Computed values

[MN12-SX] tetragonal SiS2 (I-42d): calculated smallest direct gap = 4.297 eV
[r²SCAN] CuFTeZn (P4/nmm): formation energy = -0.81 eV/atom
[PBEsol] AgBr4Cs3 (Pm-3m): shear modulus (Hill average) = 6.15 GPa, Young's modulus (Hill average) = 16.32 GPa, highest zone-centre vibration of the computed cell = 107.8 cm⁻¹, Poisson's ratio (Hill average) = 0.327, longitudinal speed of sound in a polycrystal = 2.391 km/s, transverse speed of sound in a polycrystal = 1.211 km/s
[PBEsol] O4PtSe (I-4): lowest optical phonon at the zone centre (negative if imaginary) = 168.0 cm⁻¹
[HISS] Ag2Ca3Mg (P4/mmm): density of states within about 0.2 eV of the Fermi level = 0.607 states/eV per atom
[r²SCAN+rVV10] HfNbO6Pb2 (R3m): density of states within about 0.2 eV of the Fermi level = 0.446 states/eV per atom
[HSE06] ordered Sc0.5Ga0.5N (Pmm2), in the unit cell of ScInN2: calculated band gap = 1.79 eV
[BEEF-vdW] Au2GaSc (Fm-3m): volume = 18.6 Å³/atom
[DD-RSH-CAM] O8SnSrV2 (P-3m1): calculated band gap = 6.87 eV
[PET-OMat-S (machine-learned potential)] MnCrB2 (Amm2), on the lattice of WCrB2 (remark: without LO-TO splitting): highest zone-center phonon frequency = 711 cm-1
[MACE-MPA-0 (machine-learned potential)] MgSc2Pd3 (P4/mmm), at 5 GPa: volume = 16.7 Å³/atom
[r²SCAN0] ordered Mg0.5Zn0.5O (P-4m2), -3% (001) biaxial strain: calculated smallest direct gap = 4.471 eV; vs observed: Mg0.5Zn0.5O (alloy, P63mc): band gap 4.5 eV (film)
[PBEsol] CsLiZnS2 (C2/c): hole mass (harmonic mean over directions) = 0.688 m_e, shear modulus (Hill average) = 16.85 GPa, Young's modulus (Hill average) = 43.78 GPa, highest zone-centre vibration of the computed cell = 353.5 cm⁻¹, Poisson's ratio (Hill average) = 0.299, longitudinal speed of sound in a polycrystal = 3.858 km/s
[LDA] ScV2Ga4 (I4/mmm): density of states within about 0.2 eV of the Fermi level = 0.516 states/eV per atom
[r²SCAN] CNNb4 (C2/m): density = 7.923 g/cm³, mean distance to the nearest neighbour = 2.181 Å, lattice constant a = 11.23 Å, lattice constant b = 3.129 Å, lattice constant c = 5.419 Å, β of the conventional cell = 118.9 °
[HSE06] Nb5Ta (Cmmm) (remark: doubtful: it includes the strain energy of another functional's geometry): formation energy = 0.00 eV/atom
[PBEsol] AgCuSe4TiZn (I-4): hole mass (harmonic mean over directions) = 0.827 m_e
[M08-SO] Cd5S4Te (R3m): calculated band gap = 2.16 eV; vs observed: CdS0.8Te0.2 (alloy): optical gap 2.0 eV (film, direct allowed transition, Tauc plot)
[LDA (VWN)] CoIr3W2 (R-3m) (remark: not the ground state): density of states within about 0.2 eV of the Fermi level = 1.357 states/eV per atom, spin polarisation near the Fermi level = -7.46 %, largest spin moment on one atom = 0.573 μB
[PBEsol] La2NiRh3 (R-3m): volume = 17.5 Å³/atom
[MACE-MPA-0 (machine-learned potential)] 1T-molybdenum ditelluride (remark: doubtful: it includes the strain energy of another functional's geometry): formation energy = -0.14 eV/atom; vs observed: MoTe2 (P21/m): formation enthalpy -0.2902 eV/atom (powder, 298.15 K, quoted from O'Hare and Hope)
[AM05] MgRu2B2 (P4/mbm): volume = 10.4 Å³/atom
[HSE06] AuPd2Zn3 (P4/mmm): bulk modulus = 136 GPa
[PBEsol] HfTaZn (Fmmm): density of states within about 0.2 eV of the Fermi level = 0.817 states/eV per atom, shear modulus (Hill average) = 65.81 GPa, Young's modulus (Hill average) = 172.9 GPa, Drude plasma energy (mean over directions) = 3.642 eV, resistivity times mean free path, ρλ (mean over directions) = 13.66 10⁻¹⁶ Ω m², Poisson's ratio (Hill average) = 0.314